PET-OMAD-S (machine-learned potential) gives ordered Hf0.25Zr0.25Ti0.5O2 (Pm) a V/N of 18 Å³ per atom.
EAM (force field) predicts that Fe3Co10Pt (P3m1) has a lowest ω_opt(Γ) (< 0 if imaginary) of 25.97 1/cm.
DFT (LDA) predicts that SrTaNb2O6 (Amm2) (uniaxial strain ∥ [001]: -1.6%) has an a-axis length of 2.901 Å, a cell parameter along the b axis of 11.70 Å, a c lattice constant of 7.177 Å, a ρ of 7.505 g/cm3, an average nearest-neighbor distance ⟨dNN⟩ of 2.028 Å and a minimum first-shell coordination distance d_min of Nb of 1.917 Å.
PET-OMat-S (machine-learned potential) predicts that WMoMnB2 (Cmmm) ((001) in-plane biaxial strain of -1.5%) has a V/N of 10 Å³ per atom.
DFT-PBEsol predicts that Hf3ZrO8 (I-42m) (+2% uniaxial strain along [001]) has a strain energy Es of 3.684 meV/atom and a σ (uniaxial, tension positive) of 5.680 GPa.
WC gives ordered Ta0.5Nb0.5C (P4/mmm) (uniaxial strain ∥ [110]: +0.75%) (remark: without LO-TO splitting) a highest Γ-point phonon frequency of 626 1/cm.
GLLB-SC gives Hf3Si3N8 (R3) (remark: doubtful) an effective mass of electrons of 0.97 m_e.
SevenNet-0 (machine-learned potential) predicts that NbVZn6 (P4/mmm) ((001)-plane biaxial strain: +3%, cell clamped out of plane) has a strain energy Es of 19.52 meV/atom and an avg. in-plane stress (+ = tension) of 6.528 GPa.
DFT-PBE predicts that Fe5NiO8 (R-3m) ((0001) in-plane biaxial strain of -0.5%) (remark: not the ground state; doubtful) has an electronic density of states near the Fermi level (within about 0.4 eV) of 1.317 states/eV per atom, a maximum spin magnetic moment on a single atom of 3.395 μ_B and a strain energy Es of 28.61 meV/atom.
MACE-MPA-0 (machine-learned potential) gives MoSi2C3 (Imm2) (-2.25% uniaxial strain along [100]) a V/N of 11 Å³ per atom.
GLLB-SC gives GaAl2N3 (P63mc) (strained +5.4% in shear between [1-100] and [0001]) a theoretical smallest direct gap of 4.638 eV. In experiments on GaAl2N3 (alloy, P63mc), the band gap is 4.87 eV (film, optical transmittance and reflectance).
SCAN gives La3YO6 (Pm) (remark: doubtful) a hole effective mass (harmonic mean over directions) of 2.191 m_e.